DFT-r2SCAN gives Sc2CuGa3 (#25) a G of 66 GPa and an E-modulus of 160 GPa.
DFT-r2SCAN predicts that Lu3AlO6 (#148) has a G of 80 GPa and an E-modulus of 209 GPa.
r²SCAN+rVV10 predicts that ThAgSn2 (#139) has a G of 40 GPa and an E-modulus of 104 GPa.
DFT-r2SCAN gives Nd5CoTe2 (#55) a G of 26 GPa and an E-modulus of 67 GPa.
DFT-r2SCAN gives HfRu3B (Pm-3m) a G of 157 GPa and an E-modulus of 392 GPa.
DFT-r2SCAN gives ScMnGe (#189) a G of 65 GPa and an E-modulus of 159 GPa.
DFT-PBEsol predicts that NbCrGe (#189) has a G of 105 GPa and an E-modulus of 271 GPa.
r²SCAN+rVV10 predicts that Sc3Rh7P4 (#12) has a G of 86 GPa and an E-modulus of 226 GPa.
DFT-r2SCAN predicts that Sm2O3 (C2/m) has a G of 60 GPa and an E-modulus of 158 GPa. Experiment gives it a shear modulus of 54.8 GPa (polycrystal, room-temperature moduli extrapolated linearly to zero porosity) and a Young's modulus of 150 GPa (polycrystal, fit of published measurements to zero porosity and 0 degC).
r²SCAN+rVV10 gives CdZn2Te3 (#9) a G of 20 GPa and an E-modulus of 54 GPa.
DFT-r2SCAN gives Ba2Ta15O32 (#148) a G of 79 GPa and an E-modulus of 201 GPa.
r²SCAN+U predicts that low-temperature tetragonal La2CoO4 has a G of 40 GPa and an E-modulus of 109 GPa.
r²SCAN+U predicts that FeTe6O13 (R-3) has a G of 26 GPa and an E-modulus of 65 GPa.
DFT-r2SCAN gives MnFeSi2 (#4) a G of 119 GPa and an E-modulus of 295 GPa.
DFT-r2SCAN gives pyrochlore Lu2Sn2O7 a G of 105 GPa.
DFT-r2SCAN gives AgMg2InSe4 (#31) a G of 15 GPa and an E-modulus of 41 GPa.